{"formula": "Cu₂Ag₆In", "sg": "Immm", "xc": "DFT-r2SCAN", "average volume per atom [A^3/atom]": 16.5}
{"formula": "SrPd₄O₈", "sg": "R3̄m", "case": "+3% (0001) biaxial strain", "xc": "BEEF-vdW", "average volume per atom [A^3/atom]": 16.1}
{"formula": "trilithium nitride", "sg": "Pm3̄m", "xc": "WC", "Poisson's ratio (Voigt–Reuss–Hill average)": 0.252, "aggregate compressional wave velocity VP [km s⁻¹]": 8.700, "polycrystalline transverse sound velocity [km s⁻¹]": 5.013, "Debye temperature (elastic) [K]": 672.5, "observed": "Li3N (alpha, hexagonal, P6/mmm): Debye temperature 670 K (single crystal, calorimetric, heat-pulse relaxation calorimetry)"}
{"formula": "Hf3ZrO2Te2", "sg": "P3m1", "case": "on the lattice of Hf3ZrC2Te2", "xc": "DFT-r2SCAN", "average nearest-neighbor distance [angstrom]": 2.479, "avg. NN distance at the O site (6 neighbors) [angstrom]": 2.324}
{"formula": "MgNiO₂", "sg": "Pmmm", "xc": "DFT-r2SCAN", "remark": "doubtful: it includes the strain energy of another functional's geometry", "ΔHf [eV atom⁻¹]": -2.14}
{"formula": "ThRhSb", "sg": "F-43m", "xc": "TASK", "average electron effective mass [mₑ]": 0.38}
{"formula": "Hf₂SnTe₆", "sg": "C2/m", "xc": "rVV10", "N(E) within ~0.2 eV of EF [states/eV per atom]": 0.467, "Hill shear modulus [GPa]": 10.26, "Young's modulus (Voigt–Reuss–Hill average) [GPa]": 27.52, "Poisson's ratio (Voigt–Reuss–Hill average)": 0.341}
{"formula": "C₄H₄N₈O₂", "sg": "P2₁/c", "case": "-2.4% strain applied along the [001] axis", "xc": "rVV10", "average volume per atom [A^3/atom]": 9.9, "observed": "unstrained C4H4N8O2 (P21/c): volume 10.03 Å³/atom (153 K, diffraction)"}
{"formula": "SiHBr3", "sg": "P63", "xc": "HSE06+D3", "calculated direct band gap [eV]": 6.228}
{"formula": "Hf₃SnSe₇Te", "sg": "P3m1", "case": "+0.8% (0001) biaxial strain", "xc": "rev-vdW-DF2", "average volume per atom [A^3/atom]": 26.3}
{"formula": "USb", "sg": "Pm-3m", "xc": "rVV10", "calculated electronic band gap [eV]": 0.00, "observed": "USb (NaCl type, Fm-3m): band gap 0 eV (metallic, no gap)"}
{"formula": "SiI₃F", "sg": "Pnma", "case": "at 4.5 gigapascals", "xc": "rVV10", "calculated direct band gap [eV]": 2.372}
{"formula": "Fe₂PdMn₆", "sg": "C2/m", "case": "+0.8% (001) biaxial strain", "xc": "MACE-MPA-0 (machine-learned potential)", "remark": "not the ground state", "ΔE vs. the undeformed cell [meV/atom]": 0.964, "⟨σ∥⟩ (tension positive) [GPa]": 1.575}
{"formula": "Sb4Te2S", "sg": "R-3m", "xc": "r²SCAN+D3(BJ)", "average volume per atom [A^3/atom]": 30.3}
{"formula": "HfTi₂Zn₃", "sg": "P4/mmm", "xc": "DFT-PBEsol", "frequency of the lowest Γ-point optical mode (negative values denote imaginary frequencies) [cm^-1]": 100.2}
{"formula": "Ga₃PAsSb", "sg": "P3m1", "case": "+1% strain applied along the [0001] axis", "xc": "DFT-r2SCAN", "ΔE vs. the undeformed cell [meV/atom]": 0.957, "uniaxial normal stress (compression negative) [GPa]": 1.334}